Simulation summary

Formula & Symmetry & System & Method & Remark & Result & observed \\
\hline
PI5 & P4/nmm & - & HSE06+D3(BJ) & - & theoretical band gap 0.00 eV & - \\
trigonal Al5InP2As4 & P3m1, No. 156 & - & MS1 & - & theoretical band gap 1.07 eV & - \\
monoclinic ordered In0.5Al0.5Te & Cm, No. 8 & uniaxial strain ∥ [100]: +3%, transverse dimensions constant & M08-HX & - & theoretical smallest direct gap 3.358 eV & - \\
HgZnSn2Sb4 & Ama2 & - & vdW-DF-cx & doubtful: it includes the strain energy of another functional's geometry & formation energy 0.07 eV/atom & - \\
RuCo3Si8 & Cmmm & - & r2SCAN & - & lattice constant a 7.573 Å; lattice constant b 10.98 Å; lattice constant c 3.778 Å; density 5.312 g/cm³; mean distance to the nearest neighbour 2.306 Å & - \\
VGeO4 & Cmmm & - & HSE06 & doubtful: it includes the strain energy of another functional's geometry & energy relative to the I41md order 48.10 meV/atom & - \\
monoclinic Fe7Pd3 & C2/m, No. 12 & - & PET-OMat-S (machine-learned potential) & without LO-TO splitting & highest zone-center phonon frequency 262 cm-1 & - \\
Nb15Co & Cmmm & - & SevenNet-0 (machine-learned potential) & without LO-TO splitting & highest zone-center phonon frequency 168 cm-1 & - \\
La4CuO7 & C2/m & - & r2SCAN & - & shortest distance from O to its first shell of neighbours 1.907 Å; longest distance from O to its first shell of neighbours 2.528 Å & - \\
monoclinic In3PAs2 & Pm, No. 6 & Pm-ordered, unlike-pair fraction 44% & HSE06 & - & lattice constant a 7.393 Å; lattice constant b 4.271 Å; lattice constant c 10.45 Å; density 5.286 g/cm³; mean distance to the nearest neighbour 2.593 Å; β of the conventional cell 90.03 ° & - \\
monoclinic Pb2MgI6 & C2/m, No. 12 & - & LDA & - & mean electron effective mass 0.43 m_e & - \\
CsAlTe2 & Ama2 & - & PET-OMAD-S (machine-learned potential) & - & formation energy -0.78 eV/atom & - \\
Ta3Ru & P4/mmm & +1.5% biaxial strain in the (001) plane & HSE06 & - & density of states within about 0.2 eV of the Fermi level 0.265 states/eV per atom; mean Fermi velocity 8.248 10⁵ m/s & - \\
cubic Co4IrZr & F-43m, No. 216 & +1% [001] uniaxial strain & OFR2 & - & theoretical band gap 0.00 eV & - \\
orthorhombic iron disilicide & Cmce, No. 64 & - & HSE06 & - & theoretical smallest direct gap 1.752 eV; hole mass (harmonic mean over directions) 0.263 m_e & smallest direct gap = 0.87 eV (β, 77 K, optical measurements), hole mass = 0.9 m_e (multi-band fit to Udono's measured conductivity) \\
orthorhombic Sc3LaAs4 & Cmmm, No. 65 & - & PBEsol & - & density of states within about 0.2 eV of the Fermi level 0.141 states/eV per atom & - \\